First-principles data

## Al<sub>6</sub>Ni<sub>5</sub>Rh (P4/mmm, No. 123)
MACE-MPA-0 (machine-learned potential) results
lowest optical-branch frequency at the BZ center (negative for an imaginary mode): 72.59 cm⁻¹

## zinc blende GaN (F-43m, No. 216), +0.75% biaxial strain in the (001) plane
PBE results
lowest optical-branch frequency at the BZ center (negative for an imaginary mode): 508.6 cm⁻¹
average electronic part of the relative permittivity: 6.205
orientationally averaged refractive index in the long-wavelength limit: 2.491
lab value: unstrained GaN (zinc blende, F-43m): electronic permittivity = 5.35 (single crystal, 300 K); unstrained GaN (zincblende, F-43m): refractive index = 2.5 (at 413 nm)

## ordered Mg<sub>0.5</sub>Zn<sub>0.5</sub>Te (P-4m2, No. 115)
SevenNet-0 (machine-learned potential) results
lowest optical-branch frequency at the BZ center (negative for an imaginary mode): 54.34 cm⁻¹

## Ga<sub>4</sub>TeSe<sub>2</sub>S (P3m1, No. 156)
PET-MAD-S 1.6+D3(BJ) (machine-learned potential) results
lowest optical-branch frequency at the BZ center (negative for an imaginary mode): 19.83 cm⁻¹

## CuLiS (P6<sub>3</sub>/mmc, No. 194), +3% biaxial strain in the (0001) plane
PBE results
lowest optical-branch frequency at the BZ center (negative for an imaginary mode): 33.67 cm⁻¹

## BiSbO<sub>4</sub> (Cmmm, No. 65)
SevenNet-l3i5+D3(BJ) (machine-learned potential) results
lowest optical-branch frequency at the BZ center (negative for an imaginary mode): 76.13 cm⁻¹

## SnCd<sub>4</sub>SeTe<sub>4</sub> (R3m, No. 160)
PET-OMAD-S (machine-learned potential) results
lowest optical-branch frequency at the BZ center (negative for an imaginary mode): 29.90 cm⁻¹

## PbHfSr<sub>2</sub>O<sub>6</sub> (Fm-3m, No. 225)
SevenNet-l3i5 (machine-learned potential) results
lowest optical-branch frequency at the BZ center (negative for an imaginary mode): -173.6 cm⁻¹

## Cd<sub>6</sub>STe<sub>5</sub> (Cm, No. 8)
PET-OMat-S (machine-learned potential) results
lowest optical-branch frequency at the BZ center (negative for an imaginary mode): 28.85 cm⁻¹

## NaLi5P2 (P3m1)
PET-OMat-S+D3(BJ) (machine-learned potential) results
lowest optical-branch frequency at the BZ center (negative for an imaginary mode): 121.9 cm⁻¹

## ZrNCl (R-3m, No. 166), at 4.5 GPa
PBE+D3(BJ) results
lowest optical-branch frequency at the BZ center (negative for an imaginary mode): 133.9 cm⁻¹
average electronic part of the relative permittivity: 6.022
orientationally averaged refractive index in the long-wavelength limit: 2.454
birefringence n<sub>∥</sub> − n<sub>⊥</sub> relative to the optic axis: -0.388
lab value: ZrNCl (R-3m) at ambient pressure: electronic permittivity = 5 (in the basal plane, optical reflectivity)

## hcp Ni (P6<sub>3</sub>/mmc, No. 194)
PBEsol results
lowest optical-branch frequency at the BZ center (negative for an imaginary mode): 142.1 cm⁻¹